First-principles data

Q: What does HSE give for GaB3As3Sb (P3m1)?
A: The atomic volume is 16.8 A^3/atom.

Q: What does vdW-DF3-opt1 give for ordered Hg0.75Cd0.25Se (R3m)?
A: The atomic volume is 29.2 A^3/atom.

Task: estimate the r²SCAN result for Na2LiInBrCl5 (P1).
Answer: atomic volume 25.8 A^3/atom

Measurements on MgO (Fm-3m) find a volume of 9.34 Å³/atom (296 K, diffraction).
Task: estimate the HSE result for magnesium oxide.
Answer: atomic volume 9.3 A^3/atom

Q: What does r²SCAN give for BaPbTe2 (R3m)?
A: The atomic volume is 39.4 A^3/atom.

Q: What does HISS+SOC give for MgNa2SiSe4 (I-42m)?
A: The atomic volume is 27.3 A^3/atom.

Q: What does HSE give for MnZn5 (Cmmm)?
A: The atomic volume is 15.1 A^3/atom.

Task: estimate the PET-MAD-S 1.6 (machine-learned potential) result for ZrWSn2Se8 (C2/m).
Answer: atomic volume 26.7 A^3/atom

Q: What does MACE-MPA-0 (machine-learned potential) give for ordered LiBa0.5Ca0.5Sb (P-3m1)?
A: The atomic volume is 27.9 A^3/atom.

Q: What does SevenNet-l3i5 (machine-learned potential) give for B5N4P (I-4m2) (remark: doubtful: it relaxed to a cell whose proportions differ from the given one's by over 8%)?
A: The atomic volume is 6.8 A^3/atom.

Task: estimate the r²SCAN result for TiTa3Zr2N6 (R32).
Answer: atomic volume 10.9 A^3/atom

Q: What does LDA give for LuSi2NbO8 (I-4m2)?
A: The atomic volume is 10.7 A^3/atom.